In the lab, Ir (Fm-3m) shows a volume of 14.15 Å³/atom (diffraction). fcc iridium was studied in r²SCAN, where its volume equals 14.3 Å^3/atom.